Calculated properties

We ran rSCAN on a 2D sheet of BN [Fmm2, orthorhombic] (1 layer) and found that its VBM depth below vacuum is 6.1 eV.

We ran RPBE on a (010) slab of FeB-type TiSi [Pnma, orthorhombic] (3.6 Å film) and found that its density of states within about 0.2 eV of the Fermi energy is 0.807 states/eV per atom.

We ran r2SCAN+D4 on the (10-10) surface of wurtzite CdS [P63mc] (14.3 Å film) and found that its surface energy σ is 0.5 J m⁻².

We ran LDA on a (001)-oriented film of ordered In0.5Ga0.5Bi (about 15 Å thick, with P for the outermost Bi) and found that its work function is 5.4 eV.

When CdHgAsI [R3m] is calculated with MACE-MPA-0 (machine-learned potential), the lowest zone-center optical phonon frequency (negative if imaginary) is 19.16 cm-1.

We ran r2SCAN on BaSrMoO4 [I4mm, tetragonal] and found that its density of states within about 0.4 eV of the Fermi energy is 0.348 states/eV per atom.

We ran MEAM (force field) on Fe2CoMn [P4/mmm] and found that its volume per atom is 12 Å3/atom.

We ran PBEsol on Ti3WAl8 [Amm2, orthorhombic] and found that its lattice constant a is 7.883 angstrom, its b is 3.885 angstrom and its c-axis lattice parameter is 12.02 angstrom.

When a (11-20) slab of ordered Na0.5Li0.5Cl [R-3m, rhombohedral] (9.4 Å film) is calculated with HSE06@PBE, the VBM depth below vacuum is 7.4 eV.

We ran PBE0@PBE on a (11-20) slab of SnGe2SeTe2 [P3m1, trigonal] (6.3 Å film) and found that its computed Eg (direct) is 1.597 eV.

When Ge2CO2 [I-4m2, tetragonal] is calculated with MACE-MPA-0+D3(BJ) (machine-learned potential), the volume per atom is 12 Å3/atom.

When a neutral As-on-P antisite (next to 3 Al and 1 Ga) in Ga2AlPAs2 [Pm, monoclinic] (24-atom cell) is calculated with LDA, the computed largest eigenvalue gap in the neighborhood of the Fermi level is 0.861 eV and the computed occupied-unoccupied gap is 0.861 eV.

We ran HSE06@PBE on a 2D sheet of ZnI2O6 [P3, trigonal] (2 layers) and found that its computed band-gap energy is 4.1 eV. In the lab, bulk ZnI2O6 (P21) shows an optical gap of 3.9 eV (at room temperature, by optical absorption).

We ran PBEsol on a (100) slab of Li2GeO3 [Cmc2_1, orthorhombic] (14.4 Å film) and found that its VBM depth below vacuum is 6.2 eV.

We ran MACE-MPA-0 (machine-learned potential) on the neutral H interstitial in InGaAl4N6 [Cm, monoclinic] (36-atom cell, from the pure elements) and found that its formation energy E_f is 0.9 eV.

We ran Stillinger-Weber (force field) on ordered CdSe0.25S0.75 [P-43m, cubic] and found that its volume per atom is 26 Å3/atom.